First-principles data

Calculations on IrPt intermetallic (R-3m) with DFT (r2SCAN) yield a lowest optical phonon at the zone centre (negative if imaginary) of 60.19 cm⁻¹. Calculations on C1 Hf6 N1 O1 (P312) (-4.5% uniaxial strain along [1-100], other dimensions held) with PET-OMAD-S (machine-learned potential) yield a lowest optical phonon at the zone centre (negative if imaginary) of 97.53 cm⁻¹. Calculations on CoRuAu$_{2}$ intermetallic (I-4m2) with hybrid DFT (HSE06) yield a lowest optical phonon at the zone centre (negative if imaginary) of 109.3 cm⁻¹. Calculations on Zn2SnTe2Se2 (P2) with PET-MAD-S 1.6 (machine-learned potential) yield a lowest optical phonon at the zone centre (negative if imaginary) of 56.89 cm⁻¹. With r2SCAN+rVV10, we obtain for tungsten fluoride (WF$_{3}$) (C2/m) (+2.4% biaxial strain in the (001) plane, other dimensions held) a lowest optical phonon at the zone centre (negative if imaginary) of 180.8 cm⁻¹. Calculations on MgCd2S2Te (P3m1) (+3% biaxial strain in the (0001) plane) with hybrid DFT (HSE06) yield a lowest optical phonon at the zone centre (negative if imaginary) of 36.74 cm⁻¹. With hybrid DFT (HSE06), we obtain for lanthanum gold zinc antimonide (LaAuZnSb$_{2}$) (P3m1) a lowest optical phonon at the zone centre (negative if imaginary) of 55.91 cm⁻¹. With MACE-MPA-0 (machine-learned potential), we obtain for FeNi$_{5}$ intermetallic (Cmmm) (on the lattice of PdNi5) a lowest optical phonon at the zone centre (negative if imaginary) of 144.9 cm⁻¹. With HISS, we obtain for calcium palladium ruthenium silicide (CaPdRuSi$_{2}$) (I-4m2) a lowest optical phonon at the zone centre (negative if imaginary) of 170.1 cm⁻¹. With DFT (PBEsol), we obtain for MgGa$_{2}$Al$_{2}$ intermetallic (I4/mmm) a lowest optical phonon at the zone centre (negative if imaginary) of 48.25 cm⁻¹. Calculations on CsAuF6 (R-3) with DFT (r2SCAN) yield a lowest optical phonon at the zone centre (negative if imaginary) of 64.55 cm⁻¹, a mean electronic relative permittivity of 2.434, a long-wavelength refractive index (mean over directions) of 1.560 and a birefringence (extraordinary less ordinary index) of 0.015. Calculations on Al3 As4 In3 Sb2 (P3m1) (-1% biaxial strain in the (11-20) plane) with DFT (r2SCAN) yield a lowest optical phonon at the zone centre (negative if imaginary) of 30.40 cm⁻¹. Calculations on Al1 Ga1 N1 P1 (P3m1) (-1.5% uniaxial strain along [11-20]) with SevenNet-l3i5 (machine-learned potential) yield a lowest optical phonon at the zone centre (negative if imaginary) of 61.74 cm⁻¹. With DFT (r2SCAN), we obtain for BaSrSc2S6 (Cm) a lowest optical phonon at the zone centre (negative if imaginary) of 71.92 cm⁻¹, a mean electronic relative permittivity of 5.424 and a long-wavelength refractive index (mean over directions) of 2.329. With PET-OMat-S (machine-learned potential), we obtain for Ga1 In1 P1 Sb1 (R3m) (+1.2% uniaxial strain along [0001]) a lowest optical phonon at the zone centre (negative if imaginary) of 32.47 cm⁻¹. With DFT (PBEsol), we obtain for Ag2 Ba1 S4 Si1 (I222) (on the lattice of BaAg2SiSe4) a lowest optical phonon at the zone centre (negative if imaginary) of 20.64 cm⁻¹. With SG4, we obtain for Y3AlO (Pm-3m) a lowest optical phonon at the zone centre (negative if imaginary) of 152.1 cm⁻¹. Calculations on S3 Se1 Zn4 (P-4m2) (at 16 GPa) with DFT (PBEsol) yield a lowest optical phonon at the zone centre (negative if imaginary) of 41.24 cm⁻¹, a mean electronic relative permittivity of 6.424, a long-wavelength refractive index (mean over directions) of 2.535 and a birefringence (extraordinary less ordinary index) of -0.004. Calculations on copper silver cobalt bromide (CuAgCoBr$_{4}$) (I-4) (+3% uniaxial strain along [110]) with DFT (PBEsol) yield a lowest optical phonon at the zone centre (negative if imaginary) of 35.16 cm⁻¹. With r2SCAN+D3(BJ), we obtain for C6N4 (P21/c) (at 1 GPa) a lowest optical phonon at the zone centre (negative if imaginary) of 50.30 cm⁻¹. With DFT (r2SCAN), we obtain for Zn$_{8}$AgAu intermetallic (P2/m) (on the lattice of Ni8AgAu) a lowest optical phonon at the zone centre (negative if imaginary) of 61.70 cm⁻¹. Experiment gives MoTe2 (P63/mmc) a thermal conductivity of 19 W/(m K) (single crystal, in the basal plane, 300 K, beam-offset TDTR) and a thermal conductivity of 2.5 W/(m K) (single crystal, along c, 300 K, TDTR). Calculations on hexagonal MoTe$_{2}$ with r2SCAN+rVV10 yield a lowest optical phonon at the zone centre (negative if imaginary) of 23.60 cm⁻¹, a mean lattice thermal conductivity at 300 K of 18.56 W/(m K), a lattice thermal conductivity across the c axis at 300 K of 26.52 W/(m K), a lattice thermal conductivity along the c axis at 300 K of 2.647 W/(m K) and a mean lattice thermal conductivity at 300 K with a single isotope of each element of 19.85 W/(m K). In the lab, HfSiO4 (I41/amd) shows a thermal conductivity of 11 W/(m K) (polycrystal, 295 K) and a thermal conductivity of 13.3 W/(m K) (polycrystal, 97.6% dense, 303 K, laser flash and hot disk). With DFT (PBEsol), we obtain for scheelite-type HfSiO$_{4}$ (I4$_{1}$/a) a lowest optical phonon at the zone centre (negative if imaginary) of 148.6 cm⁻¹, a mean lattice thermal conductivity at 300 K of 14.67 W/(m K), a lattice thermal conductivity across the c axis at 300 K of 16.40 W/(m K), a lattice thermal conductivity along the c axis at 300 K of 11.22 W/(m K) and a mean lattice thermal conductivity at 300 K with a single isotope of each element of 14.75 W/(m K). Calculations on calcium thorium fluoride (CaThF$_{6}$) (Fm-3m) with DFT (PBEsol) yield a lowest optical phonon at the zone centre (negative if imaginary) of 29.45 cm⁻¹, a mean electronic relative permittivity of 1.928, a long-wavelength refractive index (mean over directions) of 1.389 and a birefringence (extraordinary less ordinary index) of 0.000. Calculations on barium platinum oxide (Ba$_{3}$PtO$_{4}$) (I4/mmm) (+1% biaxial strain in the (001) plane) with PET-OMat-S+D3(BJ) (machine-learned potential) yield a lowest optical phonon at the zone centre (negative if imaginary) of 47.72 cm⁻¹. Calculations on MgMo2O4 (Fd-3m) (at 12 GPa) with DFT (PBEsol) yield a lowest optical phonon at the zone centre (negative if imaginary) of -498.6 cm⁻¹. With DFT-LDA, we obtain for sodium cadmium fluoride (Na$_{2}$CdF$_{6}$) (Fm-3m) a lowest optical phonon at the zone centre (negative if imaginary) of -118.4 cm⁻¹. Calculations on cristobalite-type BAsO4 (I-4) (+1.2% biaxial strain in the (110) plane) with DFT (r2SCAN) yield a lowest optical phonon at the zone centre (negative if imaginary) of 206.2 cm⁻¹, a mean lattice thermal conductivity at 300 K of 41.56 W/(m K), a lattice thermal conductivity across the c axis at 300 K of 42.70 W/(m K), a lattice thermal conductivity along the c axis at 300 K of 39.29 W/(m K) and a mean lattice thermal conductivity at 300 K with a single isotope of each element of 41.67 W/(m K). Calculations on Ni1 O6 P2 (C2/m) with PET-OMat-S (machine-learned potential) yield a lowest optical phonon at the zone centre (negative if imaginary) of 112.1 cm⁻¹. Calculations on Mo1 Nb1 Se3 Te1 (P3m1) (-3% biaxial strain in the (0001) plane) with r2SCAN+D3(BJ) yield a lowest optical phonon at the zone centre (negative if imaginary) of 24.67 cm⁻¹. Calculations on tin indium telluride (Sn$_{2}$In$_{2}$Te$_{5}$) (P-3m1) with rVV10 yield a lowest optical phonon at the zone centre (negative if imaginary) of -25.08 cm⁻¹. Calculations on C1 Si1 Sn1 (P3m1) with DFT-LDA yield a lowest optical phonon at the zone centre (negative if imaginary) of 53.99 cm⁻¹.